Computed values

Experiment gives Bi (R-3m) a volume of 35.07 Å³/atom (78 K, diffraction). When simple cubic bismuth [Pm-3m] is calculated with BLYP, the volume is 38.0 Å³ per atom. When BaSrHf2O6 [Fm-3m] is calculated with DFT (PBE), the density is 7.734 g/cm³, the mean distance to the nearest neighbour is 2.260 Å, the lattice constant a is 8.350 Å and the mean distance from the Hf site to its 6 nearest neighbours is 2.088 Å. We ran MS2 on SrPd2BiP [I4mm] (remark: doubtful: it includes the strain energy of another functional's geometry) and found that its energy of formation is -0.62 eV per atom. When CoCu [R-3m] (+1.5% uniaxial strain along [11-20]) is calculated with DFT-LDA, the density of states within about 0.2 eV of the Fermi level is 1.072 states/eV per atom, the mean Fermi velocity is 3.232 10⁵ m/s, the spin polarisation near the Fermi level is -65.94 % and the largest spin moment on one atom is 1.552 μB.